SevenNet-l3i5 (machine-learned potential) run on rhombohedral CoPtGe₂Si₂ (space group R-3m, #166) finished: elastic tensor component C44 = 18.26 GPa
MACE-MPA-0 (machine-learned potential) run on Li2TaNbO6 (space group C2), -3% biaxial strain in the (001) plane finished: atomic volume = 11.9 Å³/atom
SCAN run on HfTaC2 (space group P2/m), P4/mmm order (remark: doubtful: it includes the strain energy of another functional's geometry) finished: total-energy difference E − E(ordered Pm) = 17.07 meV atom⁻¹
PBE run on face-centered cubic titanium finished: bulk modulus K = 110 GPa [expt.: Ti (α (hcp), P63/mmc): bulk modulus 105.1 GPa]
PBE run on orthorhombic Pb₃HfZr₂O₉ (space group Cmmm, #65) finished: formation energy from the elements = -2.50 eV/atom
PBEsol run on zinc-blende gallium nitride (space group F-43m, #216) finished: atomic volume = 11.4 Å³/atom [expt.: GaN (P63mc): volume 11.52 Å³/atom (diffraction)]
PBEsol run on tetragonal Pb₂HfSnO₆ (space group P4/mmm, #123), under an applied pressure of 15 GPa finished: atomic volume = 12.7 Å³/atom
r2SCAN run on huanzalaite (magnesium tungstate) finished: atomic volume = 10.9 Å³/atom [expt.: volume 10.98 Å³/atom (diffraction)]
B3LYP run on cubic scandium nitride (space group F-43m, #216), in the InN lattice finished: calculated E_g (direct) = 4.002 eV [expt.: unstrained ScN (rock-salt, Fm-3m): smallest direct gap 2.1 eV]
PBE run on rhombohedral BTO, +0.8% isotropic strain within the (10-10) plane (remark: without LO-TO splitting) finished: maximum zone-center phonon frequency (no LO-TO splitting) = 553 cm^-1 [expt.: unstrained BaTiO3 (R3m): highest zone-centre phonon 522 cm⁻¹ (single crystal, Raman scattering)]
PBE run on hexagonal ordered Si₀.₅Ge₀.₅ (space group P-6m2, #187), under an applied pressure of 1.5 GPa finished: volume change = -1.900 %
PBEsol run on In3GaSbAs3 (space group Pmm2) finished: formation energy from the elements = -0.15 eV/atom
PBEsol run on monoclinic ordered Pt₂Ge₁.₅Si₁.₅ (space group Pm, #6) finished: lattice constant a = 6.140 Å, b = 3.357 Å, unit-cell parameter c = 16.09 Å, ρ = 10.84 g cm⁻³, average nearest-neighbor distance = 2.434 Å, interaxial angle β in the conventional cell = 90.06 degrees
r2SCAN run on cubic SrCaHfTiO₆ (space group F-43m, #216) finished: ρ = 5.902 g cm⁻³, average nearest-neighbor distance = 2.129 Å, lattice constant a = 7.971 Å, ⟨d_NN⟩ (Ti site, 6-fold coordination) = 1.945 Å
PBEsol run on tetragonal MnFeCo (space group I4mm, #107), -1% axial strain in the [100] direction finished: net spin moment = 2.11 Bohr magnetons per atom
LDA (VWN) run on RuCo5 (space group C2/m) finished: density of states within about 0.2 eV of the Fermi energy = 1.614 states/eV per atom, electron spin polarization in an energy window around E_F = -17.33 %, max. atomic spin moment m_s = 1.495 μ_B
PBE run on B1 zinc oxide, +3% isotropic strain within the (001) plane finished: atomic volume = 10.5 Å³/atom [expt.: unstrained ZnO (P63mc): volume 11.90 Å³/atom (293 K, diffraction)]
PBE run on Ta (space group Im-3m) finished: density of states within about 0.2 eV of the Fermi energy = 1.331 states/eV per atom, ⟨v_F⟩ = 5.953 10⁵ m/s
GFN1-xTB (tight binding) run on monoclinic ordered Ge₀.₂Si₀.₈C (space group Cm, #8), +3% axial strain in the [010] direction finished: energy relative to the unstrained structure = 10.41 meV atom⁻¹, uniaxial stress σ (positive in tension) = 9.630 GPa
PET-OMat-S (machine-learned potential) run on rhombohedral Ti₃Ni₄ (space group R-3, #148) finished: atomic volume = 13.1 Å³/atom [expt.: volume 13.03 Å³/atom (293 K, diffraction)]
PBEsol run on γ-silicon nitride, under biaxial strain of +1.6% in the (001) plane, other dimensions fixed finished: average nearest-neighbor distance = 1.822 Å, shortest N–X distance (X in the first shell) = 1.797 Å, longest center-to-vertex distance in the N coordination polyhedron = 1.905 Å
revPBE run on GeSb2SeTe3, sheet, +3% biaxial strain in its plane (remark: doubtful) finished: E_vac − E_F = 5.21 eV
PBE+rVV10L run on trigonal Ga₃PSb₂ (space group P3m1, #156) finished: atomic volume = 26.4 Å³/atom
PBE run on B1 aluminum nitride, under an applied pressure of 3 GPa finished: hole conductivity effective mass (directional harmonic mean) = 0.652 m₀
rev-vdW-DF2 run on hexagonal WTaSe₂Te₂ (space group P-6m2, #187) finished: atomic volume = 23.7 Å³/atom
GW (G0W0 from LDA) run on cubic aluminum arsenide, -2% isotropic strain within the (001) plane finished: calculated energy gap = 1.78 eV [expt.: unstrained AlAs (F-43m): band gap 2.2 eV (298 K)]
HSEsol run on GeSiN2O (space group P21), +1.5% biaxial strain in the (100) plane finished: calculated energy gap = 4.95 eV
PBEsol run on orthorhombic SnGe₂SiO₈ (space group Imm2, #44), under an applied pressure of 12 GPa finished: hole conductivity effective mass (directional harmonic mean) = 1.245 m₀
PBE+U run on Mg2CrP2O9 (space group Iba2) finished: formation energy from the elements = -2.73 eV/atom
PBEsol run on NiPt (space group Pm-3m), at 1.5 GPa finished: lattice constant a = 2.938 Å, ρ = 16.62 g cm⁻³, average nearest-neighbor distance = 2.544 Å, ⟨d_NN⟩ (Pt site, 8-fold coordination) = 2.544 Å
r2SCAN run on germanium-II finished: density of states within about 0.2 eV of the Fermi energy = 0.361 states/eV per atom, ⟨v_F⟩ = 14.30 10⁵ m/s
PBE run on tetragonal CsRbSn₂Cl₆ (space group P4/mmm, #123) finished: calculated E_g (direct) = 0.635 eV